Simulation summary

| compound | space group | case | method | remark | result | measured |
|---|---|---|---|---|---|---|
| WMoSi4 | C2/m | (110) surface, 11.8 Å film | DFT (PBEsol) | - | surface energy 2.5 J/m2 | - |
| ordered Zr0.5Ti0.5Si | Pmn2_1 | - | DFT-LDA | - | density of states within about 0.4 eV of the Fermi level 0.353 states/eV per atom | - |
| zinc-blende CuCl (110) surface | - | 9.6 Å film | HSE06+D3(BJ) | - | computed band gap 2.7 eV | bulk CuCl (F-43m): band gap 3.4 eV (direct) |
| Ti2MoAl (110) surface | Fm-3m | 6.7 Å film | DFT-LDA | - | work function 4.7 eV | - |
| FeAsS | P21/c | (010) surface, 14.0 Å film | DFT-LDA | doubtful | electron affinity 4.9 eV | - |
| AlN | F-43m | (110) surface, 7.7 Å film | WC | - | computed smallest direct gap 2.621 eV | AlN (F-43m): smallest direct gap 5.93 eV (film, spectroscopic ellipsometry) |
| 6H-ZnS | P6_3mc | - | HSEsol | - | computed widest gap near the Fermi level 3.562 eV; computed gap between filled and empty levels 3.562 eV | band gap 3.84 eV (6H) |
| monoclinic InSe | C2/m | - | HSE06@PBE | - | computed band gap 1.0 eV | InSe (phase not stated): band gap 1.2 eV (direct, bulk) |
| HfTe2 | P-3m1 | freestanding sheet, 1 layer | DFT (r2SCAN) | - | density of states within about 0.2 eV of the Fermi level 0.226 states/eV per atom | - |
| 2H-AlP (10-10) surface | - | 6.7 Å film | DFT (PBEsol) | - | surface energy 0.9 J/m2 | - |
| VPt3 | Pm-3m | - | MEAM (force field) | - | volume 14 Å³/atom | volume 14.59 Å³/atom (diffraction) |
| In3Al2As4Sb (11-20) surface | R3m | 6.5 Å film | DFT (PBE) | - | mean distance to the nearest neighbour 2.580 Å; distance between the film's outermost nuclei 5.300 Å; shortest distance between two atoms 2.451 Å | - |
| MgZn2O3 | Cm | neutral Zn-on-Mg antisite (site 2 of 2), 36-atom cell, from the pure elements | DFT (PBEsol) | doubtful: it includes the strain energy of another functional's geometry | formation energy 2.5 eV | - |
| IrO2 | - | slab model of the (100) surface, about 11 Å thick, with Se for the outermost O | DFT (PBE) | - | mean distance to the nearest neighbour 2.022 Å; height between the outermost atoms 12.23 Å; distance from a replaced site to the nearest atom of the rest of the film 2.312 Å | - |
| K3TaNb2O9 | Cm | substitutional N on the O site (site 6 of 6), 5.56% N | DFT (PBE) | - | net spin moment of the cell 1 μB; largest spin moment on one atom 0.814 μB | - |
| MnCuZn2 (110) surface | P4/mmm | 5.8 Å film | DFT-LDA | - | work function 4.1 eV | - |
| ZrMoTe8 (100) surface | P422 | 19.4 Å film | DFT (PBE) | - | work function 4.8 eV | - |
| ScPdSb | - | slab model of the (110) surface, about 9 Å thick (on the ordered crystal's own axes), with Ta for the outermost Sb | DFT (PBEsol) | - | mean distance to the nearest neighbour 2.629 Å; height between the outermost atoms 6.939 Å; distance from a replaced site to the nearest atom of the rest of the film 2.575 Å | - |
| NaLiAl2Se4 | C222_1 | neutral Al vacancy (site 1 of 2), 32-atom cell, from the pure elements | DFT (PBEsol) | - | formation energy 4.4 eV | - |
| In3GaSe3S | P3m1 | substitutional Si on the Ga site, 1 in 4 | DFT-LDA | doubtful: the moment doesn't fit the electron count, so bands are partly filled on this k-mesh | computed gap between filled and empty levels 0.000 eV | - |
| Ti3CrN4 | P4/mmm | neutral Cr-on-Ti antisite (site 2 of 2), 32-atom cell | DFT (PBEsol) | - | density of states within about 0.4 eV of the Fermi level 0.448 states/eV per atom; spin polarisation near the Fermi level -3.32 %; net spin moment of the cell 1.526 μB; largest spin moment on one atom 2.111 μB | - |
| CdPbSSe | R3m | - | hybrid DFT (HSE06) | - | computed widest gap near the Fermi level 1.173 eV; computed gap between filled and empty levels 1.173 eV | - |
| InGa5P5As | P3m1 | - | SevenNet-0+D3(BJ) (machine-learned potential) | - | shear modulus (Hill average) 25.59 GPa; Young's modulus (Hill average) 68.72 GPa; elastic constant C11 108.0 GPa; elastic constant C12 55.35 GPa; elastic constant C13 51.45 GPa; elastic constant C33 123.8 GPa | - |
| FeTi2S4 | C2/m | (001) surface, 10.0 Å film | DFT (PBE) | doubtful | density of states within about 0.2 eV of the Fermi level 0.580 states/eV per atom | - |